Calculated properties

Mg3Al2N4 (C2/c, no. 15), uniaxial strain ε = +2.4% along [100] / PET-OMAD-S (machine-learned potential) / volume: 11 Å^3/atom
GaAl2Bi3 (P3m1, no. 156) / DFT (PBEsol) / volume: 32 Å^3/atom
Ga5AlN6 (Cm, no. 8) / DFT (PBEsol) / volume: 11 Å^3/atom
Ta2O5 (Cmmm, no. 65), +1% (100) biaxial strain / RPBE / volume: 14 Å^3/atom [expt.: unstrained Ta2O5 (Pmmm): volume = 12.73 Å³/atom (diffraction)]